First-principles data

At the rev-vdW-DF2 level, a (11-20)-oriented ZrSiC<sub>2</sub> surface (P3m1, No. 156) (d<sub>slab</sub> = 8.2 Å) (remark: doubtful: the cells may differ in a second way, such as a distortion that only some of them made, so their differences needn't come from the stated change) shows a calculated energy gap of 0.43 eV.
According to HSE06, the (11-20) surface of BeCdHgSe3 (P3m1) (4.1 Å film) has a calculated energy gap of 2.91 eV.
At the PBE level, a (10-10)-oriented wurtzite aluminium phosphide surface (d<sub>slab</sub> = 16.8 Å) shows a calculated energy gap of 1.83 eV. In experiments on bulk AlP (phase not stated), the band gap is 2.5 eV (indirect, at low temperature).
At the mBJ level, Pb<sub>2</sub>SnS<sub>2</sub>Se (I4mm, No. 107) shows a calculated energy gap of 1.03 eV.
According to HSE06@PBE, Sn2Ge2SeTe3 (Cm) has a calculated energy gap of 0.48 eV.
At the PBEsol level, a (010)-oriented ordered Hf<sub>0.5</sub>Ti<sub>0.5</sub>N surface (Pmmn, No. 59) (d<sub>slab</sub> = 8.7 Å) shows a calculated energy gap of 0.00 eV.
At the r2SCAN level, the Pt-Cu compound PtCu<sub>2</sub> (Immm, No. 71) shows a calculated energy gap of 0.00 eV.
According to r2SCAN, MnP-type iridium monosilicide (Pnma, No. 62) has a calculated energy gap of 0.00 eV.
According to HSE06@PBE, a (110)-oriented silicon surface (H-terminated 9.6 Å slab) has a calculated energy gap of 1.68 eV. In experiments on bulk Si (Fd-3m), the band gap is 1.1 eV (bulk).
According to PBE, a (0001)-oriented omega-phase hafnium surface (d<sub>slab</sub> = 10.1 Å) has a calculated energy gap of 0.00 eV. In experiments on bulk Hf (P63/mmc), the band gap is 0 eV (a metal, no gap).
According to PBE, a (110) slab of Co-Ag compound CoAg (P4/nmm, No. 129) (d<sub>slab</sub> = 3.9 Å) has a calculated energy gap of 0.00 eV.
At the HSE06 level, Pb<sub>3</sub>ZrTi<sub>2</sub>O<sub>9</sub> (lead zirconium titanium oxide) (Pm, No. 6) shows a calculated energy gap of 3.34 eV.